Computed values

| formula | space group | theory | atomic volume [Å³ per atom] | measured |
|---|---|---|---|---|
| FeCaO2 | #166 | r2SCAN+U | 11.7 | FeCaO2 (P4/mmm): volume = 12.69 Å³/atom (diffraction) |
| ScAsO4 | #88 | r2SCAN meta-GGA | 10.3 | - |